* Cr3Ta8O24 (Pmm2): r2SCAN+U magnetic polarization J 0.085 T, spin polarisation P(EF) -1 %
* ScFeCo₄ (F4̄3m): DFT (r2SCAN) magnetic polarization J 1.37 T, spin polarisation P(EF) -75 %
* Fe3S4 (P-1): DFT (r2SCAN) magnetic polarization J 0.34 T, spin polarisation P(EF) -21 %; vs lab value: Fe3S4 (Fd-3m): saturation moment per atom = 0.5343 μB (powder, 5 K, magnetometry)
* Ti₂TaCo₃ (Imma): DFT (r2SCAN) magnetic polarization J 0.53 T, spin polarisation P(EF) 70 %
* Rb3Ce(PO4)2 (P-3m1): r2SCAN+U magnetic polarization J 0.049 T
* BaCuPuSe4 (P21/m): r2SCAN+rVV10 magnetic polarization J 0.29 T, spin polarisation P(EF) 75 %
* Nb2VCo3 (P63/mmc): DFT (r2SCAN) magnetic polarization J 0.18 T, spin polarisation P(EF) -19 %
* CsEuO₂ (P6₃/mmc): DFT (r2SCAN) magnetic polarization J 0.90 T
* Ni₁₅Sb₄As (P4/mmm): DFT (r2SCAN) magnetic polarization J 0.085 T, spin polarisation P(EF) 18 %
* Rb3CeAc2Se6 (C2/m): r2SCAN+rVV10 magnetic polarization J 0.028 T
* LiCa₃PtO₆ (R3̄c): DFT (r2SCAN) magnetic polarization J 0.088 T, spin polarisation P(EF) -90 %
* MoPd₆Pt (Amm2): DFT (r2SCAN) magnetic polarization J 0.035 T, spin polarisation P(EF) 12 %
* PaI₂Br₂ (Cmmm): r2SCAN+rVV10 magnetic polarization J 0.059 T
* Pd3Pt5 (R-3m): DFT (r2SCAN) magnetic polarization J 0.055 T, spin polarisation P(EF) -7 %
* TlCrGe₂Cl₈ (P3̄): r2SCAN+U+rVV10 magnetic polarization J 0.12 T
* VCo₃Pt₁₂ (P4/mmm): DFT (r2SCAN) magnetic polarization J 0.53 T, spin polarisation P(EF) 7 %
* Ba₂MgSbO₆ (R3̄m): DFT (r2SCAN) magnetic polarization J 0.081 T, spin polarisation P(EF) -100 %
* NpHCl5 (C2/c): r2SCAN+rVV10 magnetic polarization J 0.19 T
* Li₂CePaSe₄ (P2/m): DFT (r2SCAN) magnetic polarization J 0.18 T, spin polarisation P(EF) 89 %
* Prussian blue analogue CsMnCr(CN)₆: DFT (r2SCAN) magnetic polarization J 0.074 T
* Ni₂Rh₃Pt (C2/m): DFT (r2SCAN) magnetic polarization J 0.63 T, spin polarisation P(EF) -22 %
* CsCoRuF₆ (P1̄): r2SCAN+U magnetic polarization J 0.16 T
* Zr₂Ni₉Al (P4/mmm): DFT (r2SCAN) magnetic polarization J 0.036 T, spin polarisation P(EF) -76 %
* EuZn2Si2 (I4/mmm): DFT (r2SCAN) magnetic polarization J 0.89 T, spin polarisation P(EF) 40 %